Calculated properties

Zn2CoV2O8 (space group Cmce); HSE06, on the structure from r2SCAN+U; high-frequency dielectric constant ε_∞ 4.38
Ga2Sb2C4N2H16S7 (space group C2/c); a fit to the RPA's screening (on r2SCAN's bands); screening wavenumber 1.21 Å⁻¹
Sr3Nb4O12 (space group Im-3m); DFT-r2SCAN; ΔH_f -3.1 eV/atom
CaF2 (space group Fm-3m); r2SCAN0; computed E_g 10.7 eV [expt.: band gap 12.0 eV]
Au3 Pd2 Y3 (space group P-62m); r2SCAN+rVV10; ρ 10.62 g/cm^3; energy relative to competing phases 24 meV per atom; cohesive energy (E_coh) 5.07 eV/atom; total DOS at the Fermi energy 0.62 per eV per atom
CaMgBi (space group I4/mmm); r2SCAN+rVV10; computed E_g 0.0 eV
N2 O1 S3 (space group Cc); TASK; excess of the minimum direct energy gap over E_g (DFT, TASK functional) 0.10 eV
As2 K1 Nb1 O8 (space group P21/c); DFT-r2SCAN; magnetic moment 0.0 μB/atom
Bi1 Sc3 Te2 (space group R-3m); r2SCAN+D4, from the optical spectrum; free-carrier plasma energy 2.93 eV
Ga1 In1 O4 Zn1 (space group P21/m), temperature: 300; Boltzmann equation in r2SCAN; average κ_L (r2SCAN, 300 K) 9.8 W/(m K); κ_lat along the lowest-conductivity axis (T = 300 K, BTE, r²SCAN) 7.56 W/(m K); κ_L anisotropy (max/min) at 300 K from the r²SCAN phonon BTE 1.65; r2SCAN Boltzmann-equation mean phonon linewidth relative to frequency at 300 K 2.52 %; relative coherence contribution to the lattice thermal conductivity at 300 K (BTE, r2SCAN) 4.14 %
Hg1 Li2 O4 Si1 (space group Pmn21); DFT-HSE06; atomic volume 11 Å³/atom
Sr2Cu2In (space group Immm); anisotropic Eliashberg theory in r2SCAN; anisotropic Eliashberg Tc with the r2SCAN functional (incl. SOC correction, if any) 0.0 K
ilmenite-type TiSnO3 (space group R-3); phonons at Γ and the response to a field (r2SCAN+rVV10); ε_s (AMSET input) 22.8; effective polar-optical-phonon (POP) energy 73 meV
K1 O8 Ta3 (space group P21/c), temperature: 300, mass of: K, mass: 23.0; Boltzmann equation in r2SCAN, with K's mass set to 23; directionally averaged κ_L at 300 K from the r2SCAN phonon BTE with one element's mass altered 2.10 W/(m K); maximum directional κ_L at 300 K from the r2SCAN phonon Boltzmann transport equation with one element's mass modified 3.28 W/(m K); κ_lat along the lowest-conductivity axis (T = 300 K, BTE, r²SCAN, mass of one atomic species changed) 1.33 W/(m K); ratio of κ_ph along the most conductive direction to that along the least conductive at 300 K with one element assigned a different mass (Boltzmann transport, r²SCAN meta-GGA) 2.46; κ_lat (avg., isotopically pure, 300 K, r2SCAN-BTE, mass of one element modified) 2.10 W/(m K); r²SCAN BTE mode-averaged phonon linewidth normalized by frequency at 300 K with mass substitution on one element 2.41 %
Cs3 F7 Mn1 (space group P4/mbm); HSEsol; computed E_g 4.4 eV
Ge2 Te3 (space group C2/m); DFT-r2SCAN; atomic volume 38 Å³/atom
Nb2 O6 Rb1 Sr1(110) (space group P4/mmm); DFT-r2SCAN; specific surface energy 1.0 J m⁻²
Pt1 Si2 (space group Pnnm); DFT-r2SCAN; principal plasma energy ratio ħω_p,mid/ħω_p,max 0.69; solar absorptivity of a planar surface 55 %; light transmittance τ_v of a layer of thickness 10 nm under daylight illumination 34 %; localised surface plasmon Q factor (−ε_1/ε_2) for 633 nm light 0.00; reflectance at 633 nm 36 %; polarization contrast in reflectance at 633 nm 7 points
Ga3 Mg3 Zn2 (space group Cmcm); DFT-r2SCAN; ρ 4.73 g/cm^3; energy relative to competing phases 38 meV per atom; cohesive energy (E_coh) 2.20 eV/atom; total DOS at the Fermi energy 0.29 per eV per atom
Bi2 Rh1 Zr6(10-10) (space group P-62m); DFT-r2SCAN; vacuum work function 3.9 eV
C2 Ho2 Te1 (space group C2/c), temperature: 300, mass of: Ho, mass: 232.0; Boltzmann equation in r2SCAN, with Ho's mass set to 232; r²SCAN BTE mode-averaged phonon linewidth normalized by frequency at 300 K with mass substitution on one element 3.30 %; wave-like tunneling fraction of the lattice thermal conductivity at 300 K from the Boltzmann transport equation in r2SCAN with the mass of one element altered 6.00 %; four-phonon scattering fraction for heat-carrying modes at 300 K from the Boltzmann transport equation with r2SCAN and an altered atomic mass for one element 12.0 %; phonon MFP at 50% κ_L accumulation at 300 K from the r2SCAN BTE with the atomic mass of one element modified 10.5 nm
D019 Ti3In (space group P63/mmc); r2SCAN, from the Fermi surface; mean plasma energy ħω_p 2.25 eV
Hf2 O1 Zr2 (space group Cmce); DFT-r2SCAN; shear modulus 75 GPa; Young's modulus 190 GPa
Al1 Ge1 Nd1 (space group I41md); DFT-r2SCAN; shear modulus 57 GPa; Young's modulus 139 GPa